Task: estimate the optB88-vdW result for ordered Mg$_{0.5}$Zn$_{0.5}$O (P$\bar{4}$m2) ((001) biaxial strain, ε = +1.5%).
Answer: average volume per atom 12 A^3/atom

Task: estimate the GFN1-xTB (tight binding) result for GeSi2N4 (Pm) (-1.5% biaxial strain in the (100) plane).
Answer: average volume per atom 12 A^3/atom

Q: What does PBEsol give for Li$_2$NiAlO$_4$ (C2/m) ((001) biaxial strain, ε = -1.5%)?
A: The maximum first-shell bond length around nickel is 1.950 angstrom and the strain along the (001) plane normal is 0.987 %.

Task: estimate the vdW-DF-cx result for K$_5$CuSb$_2$ (R$\bar{3}$m) ((0001) biaxial strain, ε = -2.4%).
Answer: m$_e$* 0.21 m0

Q: What does PBEsol give for Sc2Y2AlN5 (R3m) (+0.75% biaxial strain in the (0001) plane)?
A: The strain along the (0001) plane normal is -0.357 %.

Task: estimate the MS2 result for cubic perovskite SrFeO$_3$ (Pm$\bar{3}$m) (remark: doubtful: the k-mesh, or the interpolation on it, may be too coarse).
Answer: highest spin moment of any atom 2.917 μ_B
Experimentally, it has an ordered moment of 2.7 μB (cubic perovskite, for Fe, spiral order, near-stoichiometric oxygen).

Task: estimate the LDA result for PI$_3$ (R$\bar{3}$) ([1$\bar{1}$00] axis strained uniaxially by -1.5%) (remark: doubtful: the k-points may have missed a band edge, or a crossing of bands).
Answer: computed band-gap energy 1.8 eV

Task: estimate the PET-MAD-S 1.6 (machine-learned potential) result for KSc$_2$AgSe$_4$ (P2/m).
Answer: Voigt–Reuss–Hill shear modulus 19.70 GPa and modulus of elasticity (Hill average) 51.96 GPa

Task: estimate the PBEsol result for CoNi$_3$Si$_8$ (C2/m) (ε = +1.5% along [010], all other strain components zero).
Answer: nearest-neighbor distance averaged over all atoms 2.308 angstrom, shortest Si nearest-neighbour distance 2.293 angstrom and maximum first-shell bond length around silicon 2.709 angstrom

Task: estimate the r2SCAN result for YScGa4N6 (Cm) (+0.8% biaxial strain in the (100) plane).
Answer: reciprocal of the direction-averaged inverse hole effective mass 1.340 m0, E$_{strain}$ 1.068 meV atom⁻¹ and avg. in-plane stress (+ = tension) 1.853 GPa

Q: What does PBE give for Sc$_2$Sn$_2$O$_7$ (Fd$\bar{3}$m)?
A: The m$_e$* is 0.41 m0.

Task: estimate the PBE result for ordered PbZr$_{0.5}$Ti$_{0.5}$O$_3$ (Pmm2) ((001) biaxial strain, ε = -0.5%).
Answer: E$_{strain}$ 0.265 meV atom⁻¹ and avg. in-plane stress (+ = tension) -0.480 GPa

Q: What does PBE give for Zn$_2$As$_2$O$_7$ (C2/m) ([010] axis strained uniaxially by -1%)?
A: The average volume per atom is 12 A^3/atom.
Experiment gives unstrained Zn2As2O7 (C2/c) a volume of 12.13 Å³/atom (240 K, diffraction).

Task: estimate the CHGNet 0.3.0+D3(BJ) (machine-learned potential) result for ordered SrHf$_{0.5}$Ti$_{0.5}$O$_3$ (P4/mmm) ([100] axis strained uniaxially by -3%).
Answer: E$_{strain}$ 7.820 meV atom⁻¹ and uniaxial stress σ (positive in tension) -6.384 GPa

Task: estimate the PBEsol result for Ti$_3$VAl$_2$C$_2$ (P3m1) ((0001) biaxial strain, ε = +2%).
Answer: density of states within about 0.2 eV of the Fermi energy 0.459 states/eV per atom, E$_{strain}$ 9.768 meV atom⁻¹ and avg. in-plane stress (+ = tension) 5.848 GPa

Q: What does LDA give for ordered Ga$_{0.75}$In$_{0.25}$N (Cmmm) (using the Sc$_3$InN$_4$ cell parameters)?
A: The computed band-gap energy is 0.0 eV.
Experimentally, Ga0.75In0.25N (alloy, P63mc) has a band gap of 2.55 eV (film, 105 nm, 295 K, optical transmission).